Compound	Space group	Case	Theory	Remark	Average volume per atom [Å3/atom]	observed
ordered Hf<sub>0.25</sub>Zr<sub>0.75</sub>S<sub>2</sub>	P-4m2, tetragonal	-	MACE-MPA-0 (machine-learned potential)	-	20.9	-
ZrTaSi<sub>2</sub>	Pmm2, orthorhombic	-	PET-OMAD-S (machine-learned potential)	doubtful: it relaxed to a cell whose proportions differ from the given one's by over 8%	16.8	-
BAlP<sub>2</sub>	R3m, rhombohedral	-	PET-OMat-S (machine-learned potential)	-	16.2	-
ErV<sub>6</sub>Sn<sub>6</sub>	Cmcm, orthorhombic	-	DFT (PBE)	-	18.6	-
Mn<sub>2</sub>FeNi	P4/mmm, tetragonal	+0.5% biaxial strain parallel to (100)	MEAM (force field)	-	12.0	-
Li<sub>2</sub>HfMoO<sub>6</sub>	C2, monoclinic	-2.4% biaxial strain parallel to (010)	PET-OMAD-S (machine-learned potential)	-	11.6	-
Mg4Se3Te	P3m1	+0.8% uniaxial strain along [1-100]	DFT (PBEsol)	-	27.9	-
ordered Cd<sub>0.5</sub>Hg<sub>0.5</sub>Te	P3m1, trigonal	-	Stillinger-Weber (force field)	-	33.8	-
rocksalt zirconium(III) nitride	Fm-3m, cubic	-	rev-vdW-DF2	-	12.1	volume 11.99 Å³/atom (diffraction)
K2MnSi2O6	C2221	-	PBE+U	-	15.6	-
Pt<sub>2</sub>AgCu<sub>3</sub>	Pm, monoclinic	-	DFT (PBEsol)	-	13.6	-
ThHg<sub>2</sub>	P6<sub>3</sub>/mmc, hexagonal	-	DFT (PBEsol)	-	24.9	volume 24.96 Å³/atom (diffraction)
SiGe	Iba2	+2.4% biaxial strain in the (001) plane	GFN1-xTB (tight binding)	-	22.1	-
InBP<sub>2</sub>	P3m1, trigonal	-	DFT (PBEsol)	-	17.7	-
Au<sub>3</sub>In<sub>3</sub>Sb<sub>2</sub>	Pmm2, orthorhombic	-	MACE-MPA-0 (machine-learned potential)	-	26.3	-
Pt4Na7Sb	R3	-	WC	-	24.6	-
Li<sub>2</sub>Pb<sub>2</sub>Mg<sub>2</sub>O<sub>5</sub>	P-3m1, trigonal	-	DFT (PBE)	-	12.2	-
PbSn4Se5	I4/mmm	-1.6% biaxial strain in the (001) plane	optB88-vdW	-	28.3	-
LaY3O6	R3	+1.2% biaxial strain in the (0001) plane	DFT (PBEsol)	-	15.0	-
hexagonal tripotassium antimonide	-	pressurized to 2 GPa	r2SCAN meta-GGA	-	38.3	K3Sb (P63/mmc) at ambient pressure: volume 42.02 Å³/atom (diffraction)
ThGa	Pnma, orthorhombic	-	DFT (PBEsol)	-	24.7	volume 25.58 Å³/atom (diffraction)
In<sub>3</sub>As<sub>2</sub>Sb	I-4m2, tetragonal	-	TPSS	-	31.4	-
AgNbO3	R3c	-	r2SCAN meta-GGA	-	12.3	AgNbO3 (Pbcm): volume 12.15 Å³/atom (292 K, diffraction)
ordered PbS<sub>0.5</sub>Te<sub>0.5</sub>	R-3m, rhombohedral	-	DFT (PBEsol)	-	29.3	-
ordered Sn<sub>0.2</sub>Si<sub>0.8</sub>C	P3m1, trigonal	-	PET-MAD-S 1.6 (machine-learned potential)	-	11.5	-
lithium bromide	Pm-3m, cubic	-	SevenNet-0+D3(BJ) (machine-learned potential)	-	20.2	LiBr (Fm-3m): volume 20.81 Å³/atom (diffraction)
Mg3ZnTe4	Cmmm	-1.5% uniaxial strain along [001]	r2SCAN meta-GGA	-	25.7	-
tin(IV) oxide	P-3m1, trigonal	-	DFT-LDA	-	12.6	SnO2 (P42/mnm): volume 11.91 Å³/atom (diffraction)
AgIn	P4/mmm, tetragonal	-1% biaxial strain parallel to (100)	PET-OMat-S (machine-learned potential)	-	21.0	-
molybdenum	-	-	r2SCAN meta-GGA	-	15.7	volume 15.58 Å³/atom (diffraction)
Ca<sub>6</sub>MgTl	R-3m, rhombohedral	+1.5% biaxial strain parallel to (0001)	DFT (PBEsol)	-	33.9	-
ordered Zr<sub>1.5</sub>Ti<sub>0.5</sub>N	Imma, orthorhombic	ordered, space group Imm2	DFT-LDA	-	14.6	-